Simulation summary

compound	space group	case	expt.	theory	result
PdNiGeSi	Pmn21, no. 31	-2% biaxial strain in the (001) plane	-	GGA-PBEsol	a-axis lattice constant 3.352 Å; cell parameter along the b axis 5.388 Å; lattice constant c 6.060 Å; density 8.068 g/cm3; average nearest-neighbor distance 2.357 Å; minimum distance from Ni to its nearest neighbors 2.396 Å
ordered AlP0.5As0.5	R3m, no. 160	at 2 GPa	-	GGA-PBE	a-axis lattice constant 3.937 Å; lattice constant c 19.30 Å; density 3.074 g/cm3; average nearest-neighbor distance 2.390 Å; minimum distance from Al to its nearest neighbors 2.368 Å; first-shell Al bond distance (max.) 2.454 Å
ordered Mg0.25Zn0.75O	P-4m2, no. 115	+3% uniaxial strain along [110]	-	GGA-PBEsol	a-axis lattice constant 3.262 Å; lattice constant c 8.905 Å; density 4.989 g/cm3; average nearest-neighbor distance 1.973 Å; minimum distance from O to its nearest neighbors 1.971 Å; first-shell O bond distance (max.) 1.978 Å
LiHS	Pmc21, no. 26	-1% uniaxial strain along [010]	LiHS (Pmc21): a = 6.149, b = 3.938, c = 7.834 Å (diffraction, on the paper's own axes); unstrained LiHS (P42/mmc): density = 1.38 g/cm³	GGA-PBEsol	a-axis lattice constant 6.130 Å; cell parameter along the b axis 3.824 Å; lattice constant c 7.719 Å; density 1.468 g/cm3; average nearest-neighbor distance 1.724 Å; minimum distance from H to its nearest neighbors 1.359 Å